Calculated properties

When Li3NbS3Te (R3m) (+2% biaxial strain in the (0001) plane, other dimensions held) is calculated with r²SCAN (remark: without LO-TO splitting), the highest-frequency Γ mode without LO–TO splitting is 471 cm-1.
When Sn4Co2Mn (#166) is calculated with r²SCAN (remark: without LO-TO splitting), the highest-frequency Γ mode without LO–TO splitting is 218 cm-1.
We ran PET-OMAD-S (machine-learned potential) on A15 PtNb3 (remark: without LO-TO splitting) and found that its highest-frequency Γ mode without LO–TO splitting is 268 cm-1.
We ran optB88-vdW on 2H-WSe2 (remark: without LO-TO splitting) and found that its highest-frequency Γ mode without LO–TO splitting is 296 cm-1. Experiment gives WSe2 (P63/mmc) a highest zone-centre phonon of 310 cm⁻¹ (resonant Raman scattering).
When CaZn3Se4 (Pm) is calculated with r²SCAN (remark: without LO-TO splitting), the highest-frequency Γ mode without LO–TO splitting is 261 cm-1.
When GaIn3Se4 (#160) (+1.6% axial strain in the [11-20] direction) is calculated with rVV10 (remark: without LO-TO splitting), the highest-frequency Γ mode without LO–TO splitting is 239 cm-1.
When Zn3Au2Pt (#123) is calculated with GGA-PBEsol (remark: without LO-TO splitting), the highest-frequency Γ mode without LO–TO splitting is 196 cm-1.
We ran r²SCAN+D3(BJ) on V2Se5 (#11) (remark: without LO-TO splitting) and found that its highest-frequency Γ mode without LO–TO splitting is 357 cm-1.
We ran HSEsol on In3Zr (#139) (+1.2% isotropic strain within the (001) plane) (remark: without LO-TO splitting) and found that its highest-frequency Γ mode without LO–TO splitting is 182 cm-1.
When TaRhNiAu (I-4m2) is calculated with optB88-vdW (remark: without LO-TO splitting), the highest-frequency Γ mode without LO–TO splitting is 201 cm-1.
When chalcopyrite MgSiAs2 (-1.5% isotropic strain within the (001) plane) is calculated with GGA-PBEsol (remark: without LO-TO splitting), the highest-frequency Γ mode without LO–TO splitting is 389 cm-1.
We ran r²SCAN+D3(BJ) on Mo2Se3Te (#187) (remark: without LO-TO splitting) and found that its highest-frequency Γ mode without LO–TO splitting is 351 cm-1.
When Cu2AgAu3 (#123) is calculated with GGA-PBEsol (remark: without LO-TO splitting), the highest-frequency Γ mode without LO–TO splitting is 201 cm-1.
We ran GGA-PBEsol on TiW2C2 (Immm) (remark: without LO-TO splitting) and found that its highest-frequency Γ mode without LO–TO splitting is 708 cm-1.
We ran HSE06+D3(BJ) on La2SeF2Cl2 (R-3m) (+1.2% uniaxial strain along [1-100]) (remark: without LO-TO splitting) and found that its highest-frequency Γ mode without LO–TO splitting is 329 cm-1.
When GaVTa (#74) (ε_biax = +1% in the (100) plane, all other strains zero) is calculated with GGA-PBEsol (remark: without LO-TO splitting), the highest-frequency Γ mode without LO–TO splitting is 392 cm-1.
We ran PET-OMAD-S (machine-learned potential) on LiVO3 (Cm) (remark: without LO-TO splitting) and found that its highest-frequency Γ mode without LO–TO splitting is 1001 cm-1.
We ran HSE06 on Ag3Sn4 (R-3m) (remark: without LO-TO splitting) and found that its highest-frequency Γ mode without LO–TO splitting is 166 cm-1.
When V3Sb (Pm-3n) (on the lattice of V3Ge) is calculated with GAM (remark: without LO-TO splitting), the highest-frequency Γ mode without LO–TO splitting is 364 cm-1.
We ran SevenNet-0 (machine-learned potential) on CaMn2Bi2 (P-3m1) (remark: not the ground state; without LO-TO splitting) and found that its highest-frequency Γ mode without LO–TO splitting is 142 cm-1.
When BaO (#194) is calculated with HISS (remark: without LO-TO splitting), the highest-frequency Γ mode without LO–TO splitting is 261 cm-1. Experimentally, BaO (Fm-3m) has a highest zone-centre phonon of 146 cm⁻¹ (infrared TO mode).
We ran r²SCAN on BiLaNa2TeS3 (#6) (+0.5% axial strain in the [001] direction) (remark: without LO-TO splitting) and found that its highest-frequency Γ mode without LO–TO splitting is 247 cm-1.
When AlGa7Te8 (#156) (at the lattice parameters of Ga7AlSe8) is calculated with rVV10 (remark: without LO-TO splitting), the highest-frequency Γ mode without LO–TO splitting is 429 cm-1.
We ran GGA-PBEsol on Nb2W3Ta4 (P-3m1) (remark: without LO-TO splitting) and found that its highest-frequency Γ mode without LO–TO splitting is 223 cm-1.